Simulation summary

[r²SCAN] MnFeGe (space group P4/nmm): volume = 14 Å³ per atom
[r²SCAN+rVV10] Sc2CF2 (space group Pmmn): volume = 13 Å³ per atom
[r²SCAN] Cu2FeGaS4 (space group P2221): volume = 18 Å³ per atom
[rev-vdW-DF2] actinium oxychloride (space group P4/nmm): volume = 21 Å³ per atom [measured: volume = 21.31 Å³/atom (diffraction)]
[PBE] H6Si5O7 (space group C2): volume = 18 Å³ per atom
[vdW-DF3-opt2] PdSeS (space group Pc): volume = 20 Å³ per atom
[r²SCAN] ThCr2Si2-type BaRu2As2 (space group I4/mmm): volume = 21 Å³ per atom
[r²SCAN] NaMnH3 (space group R-3m): volume = 11 Å³ per atom
[r²SCAN] Zr3TiAl2 (space group P-6m2): volume = 20 Å³ per atom
[r²SCAN] SmRu3B2 (space group P6/mmm): volume = 13 Å³ per atom [measured: volume = 13.26 Å³/atom (diffraction)]
[r²SCAN+rVV10] CdSb6S8I4 (space group P-1): volume = 29 Å³ per atom [measured: volume = 28.40 Å³/atom (diffraction)]
[r²SCAN] Li6CuN3 (space group P2/c): volume = 12 Å³ per atom